DFT results

Calculations on PbAl2HfO6 (space group Imm2) with GGA-PBE yield a V/N of 10.8 Å³/atom.

Calculations on LuCo3Ag2 (space group P6/mmm) with GGA-PBEsol yield a DOS within ~0.2 eV of E_F of 0.869 states/eV per atom, a degree of spin polarisation around E_F of -55.15 % and a largest single-site spin moment (m_max) of 1.502 Bohr magnetons.

With r²SCAN, we obtain for La2Y2Lu2O9 (space group P3m1) (under uniaxial strain of -2.4% in the [0001] direction) a cell parameter a of 3.750 Å, a c of 17.29 Å, a density ρ of 7.487 g/cc, an average distance from each atom to its closest neighbor of 2.296 Å, a shortest La–X distance (X in the first shell) of 2.280 Å and a largest La–ligand distance in the first coordination shell of 2.686 Å.

Calculations on AgAuSn8 (space group C222) with r²SCAN yield a DOS within ~0.2 eV of E_F of 0.428 states/eV per atom.

Calculations on zinc-blende AlAs (space group F-43m) (at 1 GPa) with GGA-PBEsol (remark: without LO-TO splitting) yield a highest phonon wavenumber at q = 0 (without LO–TO splitting) of 359 cm-1. Experiment gives AlAs (zinc blende, F-43m) at ambient pressure a highest zone-centre phonon of 363 cm⁻¹ (Raman).

Calculations on TiGe (space group F-43m) with r²SCAN (remark: doubtful: the cell is unstable against strain in DFT) yield a c11 of 58.07 GPa, a c12 of 70.63 GPa and a c44 of -5.11 GPa.

Calculations on Mg3CdO4 (space group Pm-3m) (+2% biaxial strain in the (110) plane) with rev-vdW-DF2 yield a V/N of 11.0 Å³/atom.

With GGA-PBEsol, we obtain for InCu3O2 (space group R-3m) (+2.4% equibiaxial strain in (0001)) (remark: without LO-TO splitting) a highest phonon wavenumber at q = 0 (without LO–TO splitting) of 628 cm-1.

With optB88-vdW, we obtain for scheelite-type NaO4I (space group I4_1/a) (remark: doubtful) a directionally averaged hole effective mass (harmonic mean) of 4.676 m₀.

With HSEsol, we obtain for a 2D slab of TiSnS4 (in the ZrSnS4 lattice) a theoretical band-gap energy of 0.90 eV.

Calculations on MnZnOTe (space group P3m1) (ε_biax = +2% in the (0001) plane, all other strains zero) with GGA-PBE yield a magnetic moment of 1.25 Bohr magnetons per atom.

Calculations on GaAlSb2 (space group P3m1) with r²SCAN yield a V/N of 29.1 Å³/atom.

Calculations on Zn5STe4 (space group R3m) with SevenNet-l3i5 (machine-learned potential) yield a minimum optical phonon frequency ω_min at the Γ point (imaginary modes negative) of 29.69 cm-1.

Calculations on 2H delafossite copper aluminum oxide (ε_biax = -3.6% in the (0001) plane, all other strains zero) with GGA-PBE yield a minimum optical phonon frequency ω_min at the Γ point (imaginary modes negative) of 71.96 cm-1.

Calculations on InAl5N5Sb (space group P3m1) with GGA-PBEsol (remark: without LO-TO splitting) yield a highest phonon wavenumber at q = 0 (without LO–TO splitting) of 836 cm-1.

Calculations on CaS3 (space group Pmm2) with GGA-PBEsol yield a formation energy from the elements of -0.93 eV per atom.

With GGA-PBEsol, we obtain for bismuth-II a DOS within ~0.2 eV of E_F of 0.545 states/eV per atom and a Fermi velocity averaged over the Fermi surface of 11.62 10⁵ m/s.

With RPBE, we obtain for InAlAsBi (space group Pmm2) (-1% biaxial strain in the (100) plane) an energy relative to the unstrained structure of 1.907 meV/atom and a mean in-plane stress σ_∥ (positive = tensile) of -0.878 GPa.

With MACE-MPA-0 (machine-learned potential), we obtain for Ge2SbBiS5 (space group P3m1) (remark: doubtful: it includes the strain energy of another functional's geometry) a formation energy from the elements of -0.24 eV per atom.

With WC, we obtain for Sc3TiN4 (space group Pm-3m) a bulk elastic modulus of 232 GPa.

With HSE06@PBE, we obtain for InAlPAs (space group R3m) (ε_biax = +2% in the (0001) plane, all other strains zero) a theoretical band-gap energy of 1.33 eV.

With r²SCAN, we obtain for Cu3VSe2S2 (space group Cmm2) (+2.4% equibiaxial strain in (010)) a conduction-band effective mass of 1.68 m₀.

With GW (G₀W₀@PBE), we obtain for LiCl (space group I4/mmm) a theoretical E_g^dir of 8.594 eV. In experiments on LiCl (Fm-3m), the band gap is 9.4 eV.

With GGA-PBEsol, we obtain for CoCu2 (space group I4/mmm) ([001], [100] shear strain component = +2.4%) a DOS within ~0.2 eV of E_F of 0.824 states/eV per atom, a Fermi velocity averaged over the Fermi surface of 3.532 10⁵ m/s, a degree of spin polarisation around E_F of -61.70 %, a largest single-site spin moment (m_max) of 1.574 Bohr magnetons, an energy relative to the unstrained structure of 2.127 meV/atom and a shear stress τ of 2.538 GPa.